HSE06 hybrid DFT gives hexagonal HfPdGe (space group P6_3mc, No. 186) (remark: doubtful: it includes the strain energy of another functional's geometry) an enthalpy of formation of -0.9 eV per atom.

r2SCAN meta-GGA gives cubic MnCo2Ge (space group Fm-3m, No. 225) (under 5 GPa pressure) a volume per atom of 11 Å³ per atom.

PET-OMAD-S (machine-learned potential) predicts that rhombohedral Be3Cd2Zn2S7 (space group R3m, No. 160) (remark: without LO-TO splitting) has a maximum zone-center phonon frequency (no LO-TO splitting) of 624 cm^-1.

DFT (PBEsol) predicts that orthorhombic PtPdAgIn (space group Pmmm, No. 47) has a volume per atom of 16 Å³ per atom.

DFT (PBEsol) predicts that rhombohedral YBiSbInO6 (space group R3, No. 146) (under 2 GPa pressure) has a static k value of 25.

PET-OMat-S (machine-learned potential) predicts that LaHfCu2 (space group P4/mmm) has a volume per atom of 20 Å³ per atom.

optB88-vdW predicts that tetragonal Ta2WMo (space group P4/mmm, No. 123) has a DOS near EF (about ±0.2 eV) of 0.691 states/eV per atom and a mean magnitude of the group velocity on the Fermi surface of 6.571 10⁵ m/s.

DFT (PBEsol) predicts that La4Ga4SeS (space group C2/m) has a volume per atom of 24 Å³ per atom.

PET-MAD-S 1.6 (machine-learned potential) predicts that tetragonal Ca2YCu3 (space group P4/mmm, No. 123) has an isotropic shear modulus μ (Hill approximation) of 25.27 GPa, a polycrystalline Young's modulus (Hill) of 64.60 GPa, an elastic stiffness c11 of 82.65 GPa, an elastic stiffness c12 of 31.36 GPa, an elastic stiffness c13 of 30.67 GPa and an elastic stiffness c33 of 85.86 GPa.

HSE06 hybrid DFT predicts that monoclinic Ba2N2H (space group C2/c, No. 15) (+2% (001) biaxial strain, out-of-plane dimension fixed) has a computed band gap of 0.0 eV.

vdW-DF3-opt2 gives tetragonal BaMgO2 (space group P4/nmm, No. 129) (under 16 GPa pressure) a computed band gap of 2.7 eV.

HSE06 hybrid DFT predicts that tetragonal LiCuAl2Se4 (space group I-4, No. 82) has a computed smallest valence-to-conduction band gap at the same k-point of 2.994 eV.

PET-OMat-S (machine-learned potential) gives tetragonal Ag5Co (space group P4/mmm, No. 123) a K0 of 96 GPa.

r2SCAN meta-GGA gives Hf3Si2 (space group P4/mbm) (-3% biaxial strain in the (110) plane) an a-axis length of 6.972 Å, a lattice parameter c of 3.551 Å, a density of 11.40 g cm⁻³, an average nearest-neighbour interatomic distance of 2.587 Å, a shortest Hf nearest-neighbour distance of 2.638 Å and a longest Hf–neighbour distance in the first coordination sphere of 2.804 Å. Experimentally, unstrained Hf3Si2 (U3Si2 type, P4/mbm) has a = 7 Å and a density of 10.92 g/cm³.

optB88-vdW predicts that cubic CoSn2 (space group Fm-3m, No. 225) (+1% (001) biaxial strain, out-of-plane dimension fixed) has a DOS near EF (about ±0.2 eV) of 0.692 states/eV per atom, a mean magnitude of the group velocity on the Fermi surface of 4.733 10⁵ m/s, a strain energy of 2.515 meV atom⁻¹ and a direction-averaged in-plane stress σip (positive for tension) of 1.748 GPa.

MS1 gives MgZnS2 (space group I-42d) (+1% uniaxial strain along [110]) a strain energy of 0.373 meV atom⁻¹ and an axial stress under uniaxial loading (tensile positive) of 0.676 GPa.

DFT (PBEsol) gives rhombohedral K2AuF (space group R-3m, No. 166) (remark: without LO-TO splitting) a maximum zone-center phonon frequency (no LO-TO splitting) of 182 cm^-1.

HSE06 hybrid DFT gives monoclinic CsI2 (space group C2/m, No. 12) a computed band gap of 2.6 eV.

DFT (PBEsol) predicts that tetragonal Ti5VAu2 (space group P-4m2, No. 115) has an intrinsic resistivity at 300 K of 31 μΩ·cm.

PET-MAD-S 1.6 (machine-learned potential) predicts that monoclinic Al3GaSnAs2Se (space group Cm, No. 8) has a S-wave velocity of the polycrystalline material of 2.822 km/s and an elastic Debye temperature θD of 320.3 K.

HSE06 hybrid DFT predicts that orthorhombic Cd3ZnO4 (space group Cmmm, No. 65) has a computed smallest valence-to-conduction band gap at the same k-point of 0.890 eV. When Cd3ZnO4 (alloy, Fm-3m) is measured, the optical gap is 2.8 eV.

DFT (PBEsol) predicts that monoclinic Cu3AgIn (space group Cm, No. 8) (under 10 GPa pressure) has a volume per atom of 13 Å³ per atom.

DFT (PBEsol) gives TiCo2Ni (space group P4/mmm) an enthalpy of formation of -0.4 eV per atom.

MACE-MPA-0 (machine-learned potential) gives GaPOSeS2 (space group P1) a K0 of 22 GPa.